* MnI₂ (Pnma): r²SCAN+U+rVV10 density ρ 5.07 g/cm3, ΔE vs. competing phases 27 meV atom⁻¹ [observed: MnI2 (CdI2 type, P-3m1): density 5.01 g/cm³ (from X-ray lattice parameters, X-ray diffraction)]
* Co₂VGe (Fm3̄m): r²SCAN cell volume per atom 11.7 Å³ per atom
* Tl3PbCl5 (P41): r²SCAN+rVV10 net spin moment 0.00 Bohr magnetons per atom
* MnSO4 (Cmcm): r²SCAN+U largest atomic magnetic moment 4.24 Bohr magnetons, saturation magnetization 0.00 T, min(E_non-FM) − EFM -4.8 meV per magnetic atom [observed: ordered moment 4.8 μB (orthorhombic, for Mn, 4.2 K)]
* Cs₂CdGe (P6₃/mmc): r²SCAN net spin moment 0.00 Bohr magnetons per atom
* ScNiBN (P4/nmm): PBE compression modulus 196 GPa
* Li₂Co₂P₃O₁₁ (Cm): the learned potential PET-OMATPES, at its own relaxed structure and not DFT's volume V after geometry optimisation with a machine-learned force field 10.25 Å³ per atom, E_f (MLIP energies, MLIP-relaxed geometries) -2.142 eV atom⁻¹, MLIP energy above competing phases (MLIP-relaxed structures) 28 meV atom⁻¹
* LaAs (Cmcm): PBE cell volume per atom 28.2 Å³ per atom [observed: LaAs (Fm-3m): volume 28.72 Å³/atom (diffraction)]
* TaMnB₂ (Pmc2₁): r²SCAN enthalpy of formation -0.59 eV atom⁻¹
* PrSeCl (Pnma): PBE enthalpy of formation -2.07 eV atom⁻¹
* KEuAlNbO₆ (P1): PBEsol Hubbard-I promotion energy of an f electron into empty conduction states 8.6 eV
* B19 MgCd: r²SCAN shear modulus of elasticity 28 GPa, elastic modulus (E) 70 GPa